ScAu5 (F-43m) by DFT-r2SCAN -> ρ 15.18 g/cm^3, mean nearest-neighbor separation 2.865 Å, unit-cell parameter a 7.667 Å, average first-shell bond length around the Au site 2.912 Å
AlAgSe2O8 (C2/m, monoclinic) by r2SCAN0 -> calculated electronic band gap 4.90 eV
Ga2SeSTe (Cc, monoclinic) by PET-OMAD-S (machine-learned potential) -> transverse elastic wave velocity in the polycrystal 1.971 km/s, Debye characteristic temperature from elastic data 216.5 K
cubic HfO2 (Fm-3m, cubic) by DFT-PBEsol -> calculated minimum direct band gap 3.688 eV [experiment: HfO2 (monoclinic, P21/c): smallest direct gap 5.61 eV (powder, 300 K, diffuse reflectance)]
ZnTiZr2 (P42/mmc, tetragonal), in the Zr2TiAu lattice by DFT-r2SCAN -> phonon contribution to the basal-plane electrical resistivity at 300 K 52.57 μΩ·cm, phonon resistivity ρph parallel to c at T = 300 K 65.17 μΩ·cm, λep 0.590, 300 K electron mean free path 3.517 nm
MgZn5CdSe7 (Cm) by MACE-MPA-0 (machine-learned potential) -> lowest zone-centre optic mode frequency (negative when imaginary) 32.26 cm^-1
AlSiS (R-3m), +0.75% biaxial strain in the (0001) plane by r2SCAN+D3(BJ) -> unit-cell parameter a 3.716 Å, c lattice constant 32.29 Å, ρ 2.248 g/cm^3, mean nearest-neighbor separation 2.330 Å, distance from aluminum to the closest atom in its first coordination shell 2.343 Å, longest Al bond length in the first coordination shell 2.419 Å
CdBeGe2As4 (I-4, tetragonal), uniaxially strained by -2% along [001] by DFT-HSE06 -> average strain perpendicular to the loading direction 0.647 %
GaMnHf (I4mm, tetragonal) by DFT-HSE06 -> lowest zone-centre optic mode frequency (negative when imaginary) 155.9 cm^-1
AuSrBaGe (R3m, rhombohedral) by DFT-PBEsol -> formation energy -0.58 eV atom⁻¹
Mg3GeO (Imma, orthorhombic) by MACE-MPA-0 (machine-learned potential) (remark: doubtful) -> bulk modulus B 80 GPa
La2Al (P4/mmm, tetragonal), in the MgLa2 lattice by DFT-PBEsol -> c-axis resistivity–mean free path product 25.72 10⁻¹⁶ Ω m²